{"compound": "chalcopyrite AgGaSe2", "space_group": "I-42d", "method": "MACE-MPA-0 (machine-learned potential)", "K0 [GPa]": 46, "experiment": "bulk modulus = 59.8 GPa (chalcopyrite)"}
{"compound": "Fe4N (tetrairon nitride)", "space_group": "Pm-3m, cubic", "method": "MACE-MPA-0 (machine-learned potential)", "formation enthalpy [eV atom⁻¹]": -0.06, "experiment": "formation enthalpy = -10.9 kJ/mol (298 K)"}
{"compound": "Pd2CaP2", "space_group": "I4/mmm, tetragonal", "method": "DFT (PBEsol)", "electronic density of states near the Fermi level (within about 0.2 eV) [states/eV per atom]": 0.361}
{"compound": "SrFeCdBi", "space_group": "I4/mmm", "method": "MACE-MPA-0 (machine-learned potential)", "lowest optical phonon frequency at Γ (imaginary shown as negative) [cm^-1]": -52.91}
{"compound": "ordered Hf0.5Zr0.5SeTe", "space_group": "Pm, monoclinic", "system": "uniaxial [010] strain of -2%", "method": "PBE+D3(BJ)", "electronic density of states near the Fermi level (within about 0.2 eV) [states/eV per atom]": 0.231, "energy relative to the unstrained structure [meV per atom]": 2.706, "uniaxial stress (tension positive) [GPa]": -1.529}
{"compound": "VTaTi2Si4", "space_group": "Pmm2, orthorhombic", "system": "(001) in-plane biaxial strain of +0.5%", "method": "SevenNet-0 (machine-learned potential)", "remark": "doubtful: it relaxed to a cell whose proportions differ from the given one's by over 8%", "V/N [Å3/atom]": 15.3}
{"compound": "TiNbTaN3", "space_group": "P-62c, hexagonal", "method": "DFT (PBE)", "electronic density of states near the Fermi level (within about 0.4 eV) [states/eV per atom]": 0.256}
{"compound": "CuSbS2 (copper antimony disulfide)", "space_group": "R3m, rhombohedral", "method": "DFT-LDA", "formation enthalpy [eV atom⁻¹]": -0.13, "experiment": "CuSbS2 (Pnma): formation enthalpy = -126.9 kJ/mol (powder, 298 K, EMF with a Cu+ solid electrolyte)"}
{"compound": "berndtite (tin disulfide)", "space_group": "P-3m1, trigonal", "system": "uniaxial [1-100] strain of -0.5%", "method": "PBE+D3(BJ)", "V/N [Å3/atom]": 22.5}
{"compound": "Ti5C2N3", "space_group": "I4/mmm", "system": "+0.5% biaxial strain in the (110) plane", "method": "GFN1-xTB (tight binding)", "energy relative to the unstrained structure [meV per atom]": 0.804, "mean biaxial stress (tension positive) [GPa]": 2.196}
{"compound": "GaVScAs", "space_group": "Pmn21, orthorhombic", "method": "DFT (PBEsol)", "unit-cell parameter a [Å]": 3.723, "length of lattice vector b [Å]": 6.710, "lattice constant c [Å]": 5.161, "crystallographic density Dx [g/cm^3]": 6.195, "mean nearest-neighbour distance [Å]": 2.556, "distance from arsenic to the furthest atom in its first coordination sphere [Å]": 3.217}
{"compound": "In2Sc2YN5", "space_group": "I4mm, tetragonal", "method": "DFT (r2SCAN)", "V/N [Å3/atom]": 12.7}
{"compound": "CuBiO2", "space_group": "P4mm", "method": "DFT (r2SCAN)", "total density of states (TDOS) at EF [states/eV per atom]": 0.175, "mean Fermi speed [10⁵ m/s]": 5.334}
{"compound": "Sc2BaSi2O8", "space_group": "P-3c1, trigonal", "method": "hybrid DFT (HSE06)", "theoretical energy gap [eV]": 6.08}
{"compound": "ordered Al0.5In0.5GaO3", "space_group": "P-3m1, trigonal", "method": "SevenNet-l3i5 (machine-learned potential)", "V/N [Å3/atom]": 11.0}
{"compound": "ordered W0.5Mo0.5", "space_group": "C2/m, monoclinic", "system": "uniaxial [010] strain of +1%", "method": "DFT (PBEsol)", "distance from tungsten to the furthest atom in its first coordination sphere [Å]": 2.741, "mean lateral strain ε_lat [%]": -0.293}
{"compound": "Ga2InScO6", "space_group": "P3m1, trigonal", "method": "DFT (PBE)", "V/N [Å3/atom]": 12.1}
{"compound": "Y2GaN3", "space_group": "P3m1, trigonal", "method": "CHGNet 0.3.0+D3(BJ) (machine-learned potential)", "V/N [Å3/atom]": 16.1}
{"compound": "BiCuSeCl2", "space_group": "Cmcm, orthorhombic", "system": "constrained to the CuBiSCl2 lattice", "method": "MS2", "remark": "doubtful", "hole effective mass mh* harmonically averaged over directions [m_0]": 1.134}
{"compound": "MoS2 (molybdenum disulfide)", "system": "2D form, isotropic in-plane strain of +2.4%", "method": "REBO (force field)", "lowest optical phonon frequency at Γ (imaginary shown as negative) [cm^-1]": 280.4}
{"compound": "ABW-type FeCsSiO4", "method": "DFT (r2SCAN)", "total magnetic moment per atom [Bohr magnetons per atom]": 0.00}
{"compound": "CrCoTl2F7", "space_group": "Imma, orthorhombic", "method": "DFT (r2SCAN)", "max. atomic spin moment ms [Bohr magnetons]": 2.880}
{"compound": "rutile-type zirconia", "system": "(001) in-plane biaxial strain of -0.5%", "method": "HSE06@PBE", "theoretical energy gap [eV]": 5.63, "experiment": "unstrained ZrO2 (monoclinic, P21/c): band gap = 5.83 eV (direct)"}
{"compound": "V2Nb3CN4", "space_group": "Amm2, orthorhombic", "system": "(010) in-plane biaxial strain of +4.5%", "method": "MS2", "electronic density of states near the Fermi level (within about 0.2 eV) [states/eV per atom]": 0.421}